| Compound | Symmetry | System | Method | Result | lab value |
|---|---|---|---|---|---|
| tantalum cobalt germanide (TaCo<sub>6</sub>Ge<sub>6</sub>) | P6/mmm, hexagonal | (10-11) slab, 3.7 Å film | r²SCAN | work function 4.76 eV | - |
| MnGe<sub>2</sub>Cl<sub>6</sub> | C2/m, monoclinic | neutral vacant chlorine site (1-fold site), 27-atom cell | DD-RSH-CAM | calculated largest spacing between adjacent energy levels near the Fermi level 4.099 eV; net magnetic moment of the simulation cell (spin only) 14 Bohr magnetons; highest spin magnetic moment among all atomic sites 4.669 Bohr magnetons | - |
| LaRuIn intermetallic | P-62m, hexagonal | (10-10) slab, 12.9 Å film | PET-OMAD-S (machine-learned potential) | specific surface energy 1.03 J/m^2 | - |
| (101) bct tin surface | I4/mmm, tetragonal | 15.4 Å film | r²SCAN | specific surface energy 0.35 J/m^2 | Sn (I41/amd): mean surface energy = 0.68 J/m² (solid at melting point) |
| Ga<sub>7</sub>AlSe<sub>5</sub>S<sub>3</sub> | P3m1, trigonal | neutral sulfur-on-selenium antisite (site 5 of 5), 48-atom cell | r2SCAN+D3(BJ) | mean radial displacement of the defect's first coordination shell (positive outward) -0.054 Å; maximum host-atom displacement 0.054 Å | - |
| X2 phase yttrium orthosilicate | - | strontium substitutional on yttrium (6-fold site), 1 in 8 | MS0 | calculated largest spacing between adjacent energy levels near the Fermi level 3.786 eV; calculated energy of the lowest unoccupied state relative to the highest occupied state 1.674 eV | undoped Y2SiO5 (C2/c): optical gap = 6.69 eV (8 K) |
| platinum germanide (Pt<sub>8</sub>Ge) | I4/mmm, tetragonal | - | PET-MAD-S 1.6 (machine-learned potential) | single-crystal elastic constant C44 45.71 GPa; Poisson's ratio (Voigt–Reuss–Hill average) 0.435; polycrystalline P-wave velocity 3.521 km/s; S-wave velocity of the polycrystalline material 1.194 km/s; Debye temperature from elastic wave velocities 163.1 K | - |
| (110) PtSbAs surface | P2<sub>1</sub>/c, monoclinic | 8.8 Å film | BEEF-vdW | work function 4.73 eV | - |